Simulation summary

## AlGe10Si (space group P1), far pair
r2SCAN+rVV10 results
remark: doubtful: it includes the strain energy of another functional's geometry
pair interaction energy (negative = attractive): 0.129 eV

## titanium dioxide (space group P3221, #154)
PBEsol+U results
cell volume per atom: 20.3 A^3/atom
experiment: TiO2 (P42/mnm): volume 10.41 Å³/atom (diffraction)

## VWN2 (space group Imm2, #44), neutral Va_N center, 32-atom cell
optB86b-vdW results
DOS near EF (about ±0.4 eV): 0.449 states/eV per atom

## Pt2Mo-type VNi2
MEAM (force field) results
remark: doubtful: it relaxed to a cell whose proportions differ from the given one's by over 8%
cell volume per atom: 12.1 A^3/atom
experiment: volume 11.57 Å³/atom (diffraction)

## Ti2NbN3 (space group I4/mmm, #139), Bi_Nb center, 1 in 5
r²SCAN results
unit-cell edge length a: 3.094 angstrom
c-axis length: 13.04 angstrom
average of the 6 shortest interatomic distances from the doping site: 2.312 angstrom
ΔV_atom/V_atom: 4.365 %

## In2GaAlN4 (space group I-4, #82), neutral Ga_In center (site 1 of 2), 32-atom cell
mBJ results
theoretical maximum gap around the Fermi energy: 2.063 eV
theoretical gap between the highest occupied and lowest unoccupied levels: 2.063 eV

## rhombohedral Bi2Se3 (space group R-3m), sheet, 2 layers
HSE06@PBE results
ionization potential (IP): 5.78 eV

## ZrSiO4, (001) film, about 8 Å thick
PBEsol results
unit-cell edge length a: 4.740 angstrom
mean distance to the closest neighbouring atom: 1.737 angstrom
distance between the outermost atomic planes: 6.924 angstrom

## 1T-CrTe2 (space group P-3m1), sheet, 4 layers
LDA results
DOS near EF (about ±0.2 eV): 0.596 states/eV per atom
near-EF spin polarization: 57.64 %
maximum spin magnetic moment on a single atom: 2.563 Bohr magnetons

## MoW3O12 (space group Im-3m, #229)
r²SCAN results
remark: doubtful
hole eff. mass (directional harmonic avg.): 1.818 mₑ

## Ta3CN2 (space group R32), neutral N vacancy, 24-atom cell
r²SCAN results
DOS near EF (about ±0.4 eV): 0.413 states/eV per atom

## boron nitride (space group P-6m2, #187), two-dimensional (2D) nanosheet, 2 layers
r2SCAN+rVV10 results
cleavage energy Ecl: 0.39 J/m2

## WZrS2Te2 (space group P-6m2, #187)
optB88-vdW results
DOS near EF (about ±0.4 eV): 0.570 states/eV per atom

## In4NSb3 (space group P-4m2, #115)
PBE results
DOS near EF (about ±0.4 eV): 0.227 states/eV per atom

## Mn2IrCoGe2 (space group P-6m2, #187), Ru_Ir center, 1 in 6
PBEsol results
substitutional energy: 0.12 eV

## wurtzite magnesium telluride (space group P63mc, #186)
LDA results
remark: doubtful: it includes the strain energy of another functional's geometry
enthalpy of formation: -0.84 eV atom⁻¹
experiment: formation enthalpy -209.3 kJ/mol (wurtzite, 298 K)

## Cs4HFI2 (space group Cmmm)
PET-MAD-S 1.6+D3(BJ) (machine-learned potential) results
cell volume per atom: 40.6 A^3/atom

## Hg2ZnTe3 (space group C2, #5), neutral O_i center, 24-atom cell, from the pure elements
MACE-MPA-0 (machine-learned potential) results
formation energy: -1.03 eV

## L10 NiPt, (101) surface, 13.0 Å film
PBE results
mean distance to the closest neighbouring atom: 2.624 angstrom
slab thickness d between the centres of the outermost atoms: 10.86 angstrom
shortest interatomic distance d_min: 2.612 angstrom

## InGaS3 (space group R32, #155)
PBE0@PBE results
remark: doubtful
theoretical gap between the highest occupied and lowest unoccupied levels: 1.827 eV

## Ga2NAs (space group R3m)
MS2 results
DOS near EF (about ±0.4 eV): 0.177 states/eV per atom

## MoWO6 (space group P4mm, #99)
r²SCAN results
remark: doubtful: the cell and its end members may not have kept one structure
WO3–MoO3 mixing energy (P4/nmm endmembers as reference): 2.935 meV/atom

## Sr2BiNbO6 (space group I4/m, #87)
PBEsol results
enthalpy of formation: -2.56 eV atom⁻¹

## MgCd2ZnS4 (space group P3m1, #156), neutral Va_Zn center, under +0.5% of biaxial strain in the (0001) plane, 32-atom cell
PBEsol results
remark: doubtful: the moment doesn't fit the electron count, so bands are partly filled on this k-mesh
total spin moment ms of the cell: 1.561 Bohr magnetons
maximum spin magnetic moment on a single atom: 0.258 Bohr magnetons